First-principles data

| Compound | Space group | Case | Theory | Remark | Result | expt. |
|---|---|---|---|---|---|---|
| BiSb3SeTe5 | Cm | P substitutional on Te (P_Te) (site 2 of 5), 1 out of 15 | PBE+D3(BJ) | doubtful | lattice constant c 19.88 Å | - |
| SiO2 | P6322 | neutral Si vacancy (V_Si), 36-atom supercell | r2SCAN | - | cell spin magnetic moment 4 μB; maximum atom-resolved spin moment 0.847 μB | - |
| W3Ru3Al2Si | P-6 | - | PBE | - | atomic volume 14.9 A^3/atom | - |
| W3Mo5N8 | Cm | neutral N vacancy (site 6 of 6), 32-atom cell, from the pure elements | r2SCAN | - | ΔEf 2.22 eV | - |
| NaCl-type NaH | - | - | PET-OMAD-S (machine-learned potential) | - | longitudinal acoustic velocity (polycrystalline average) 5.680 km s⁻¹; transverse sound velocity vt of the polycrystalline aggregate 3.551 km s⁻¹; elastic Debye temperature θD 485.8 K | - |
| TiZr2NbO8 | Pmmm | - | PBE | doubtful: the run may have ended in a false, metastable or unconverged electronic or spin state | net magnetic moment μ 0.00 μ_B/atom | - |
| ordered FeS0.5Se0.5 | P4mm | atomically thin sheet, layer count 2 | rev-vdW-DF2 | doubtful | WF 4.57 eV | - |
| Ta2VC3(10-10) surface | P-3m1 | d_slab = 8.1 Å | vdW-DF-C09 | - | WF 4.03 eV | - |
| Ge2BiSbTe5 | R3m | neutral Ge vacancy (V_Ge) (site 2 of 2), 36-atom supercell | rVV10 | - | theoretical widest gap in the density of states around EF 0.360 eV; theoretical HOMO-LUMO gap 0.000 eV | - |
| PdNiZn2 | Pmmm | Au substitutional on Pd (Au_Pd), 1 out of 8 | r2SCAN | doubtful: it includes the strain energy of another functional's geometry | substitution energy 0.77 eV | - |
| ZrC | R3m | - | PET-MAD-S 1.6 (machine-learned potential) | - | atomic volume 13.5 A^3/atom | ZrC (Fm-3m): volume 12.98 Å³/atom (298 K, diffraction) |
| zinc-blende Si0.5Ge0.5(110) surface | - | film thickness: 5.9 Å, termination: H | PBEsol | - | CBM depth below vacuum 3.23 eV | - |
| Heusler Co2FeSi | - | - | PBEsol | - | average vF 2.670 10⁵ m/s; maximum atom-resolved spin moment 2.667 μB | ordered moment 2.6 μB (L2_1 full Heusler, for Fe, 300 K, XMCD at L2) |
| Pt2Cu3 | R-3m | (10-11) surface, 9.2 Å film | PET-MAD-S 1.6 (machine-learned potential) | - | E_surf 1.90 J/m² | - |
| ordered Li2Si0.5Ge1.5O5 | P1 | - | SevenNet-0+D3(BJ) (machine-learned potential) | - | atomic volume 12.3 A^3/atom | - |
| SnPb2S3(100) surface | Immm | d_slab = 8.3 Å | PW91 | - | E_vac − E_VBM 4.56 eV | - |
| Sn3Si5 | I-42m | - | GFN1-xTB (tight binding) | doubtful: the cell and its end members may not have kept one structure | mixing energy relative to Sn and Si in the I41/amd structure 9.084 meV atom⁻¹ | - |
| IrPtGe2 | Pmn21 | (100) surface, 5.5 Å film | rev-vdW-DF2 | doubtful: it includes the strain energy of another functional's geometry | E_surf 1.67 J/m² | - |
| Ge5C3 | P-43m | - | GFN1-xTB (tight binding) | - | incompressibility 121 GPa | - |
| Ti8C3N | C222 | - | MACE-MPA-0 (machine-learned potential) | - | atomic volume 13.2 A^3/atom | - |
| CdIn2SnO6 | P-3m1 | Hg substitutional on In (Hg_In), 12.5% Hg substitution | r2SCAN+rVV10 | doubtful: the run may have ended in a false, metastable or unconverged electronic or spin state | cell spin magnetic moment 0.000 μB; maximum atom-resolved spin moment 0.000 μB | - |
| Li2BaTa2O7 | I4/mmm | neutral Li vacancy (V_Li), 24-atom supercell | PBE0 | doubtful | cell spin magnetic moment 0.500 μB; maximum atom-resolved spin moment 0.163 μB | - |
| HfZrCN | Pmn21 | neutral antisite Zr on the Hf sublattice (Zr_Hf), 32-atom supercell | PBE | - | density of electronic states g(E) within roughly 0.4 eV on either side of the Fermi level 0.330 states/eV per atom | - |
| Zr2SnPtS8 | C2/m | atomically thin sheet, 1L | PBE+D3(BJ) | - | cleavage energy Ecl 0.40 J/m² | - |
| ordered Sn0.5Ge0.5(100) surface | Pmma | film thickness: 6.5 Å, termination: H | PET-OMAD-S (machine-learned potential) | - | surface energy referenced to the bulk and molecular H2 0.358 J/m² | - |
| Mg2Cu3Zn | R-3m | neutral Cu vacancy, 24-atom cell, from the pure elements | SevenNet-l3i5 (machine-learned potential) | - | ΔEf 0.95 eV | - |
| ordered In0.75Ga0.25Se0.75S0.25 | - | atomically thin sheet | PBEsol | - | CBM depth below vacuum 4.44 eV | - |
| ordered Zr0.5Hf0.5O2(001) surface | P2/c | d_slab = 5.3 Å | PET-OMat-S+D3(BJ) (machine-learned potential) | - | E_surf 1.40 J/m² | - |
| AlIn3Sb3As | R3m | - | PBEsol | - | volumetric mass density 5.342 g/cc; average nearest-neighbor distance ⟨dNN⟩ 2.640 Å; cell parameter a 8.948 Å; lattice constant c 10.91 Å; average distance from As to its 4 nearest neighbors 2.639 Å; average distance from Sb to its 4 nearest neighbors 2.772 Å | - |
| Si2GeC | P-4m2 | - | PET-OMAD-S (machine-learned potential) | - | atomic volume 15.0 A^3/atom | - |
| PdAs2 | I4/mmm | sheet, 2 layers | LDA | doubtful | density of electronic states g(E) within roughly 0.2 eV on either side of the Fermi level 0.400 states/eV per atom | - |
| D022 NbPd3(100) surface | - | d_slab = 3.9 Å | r2SCAN | - | WF 4.88 eV | - |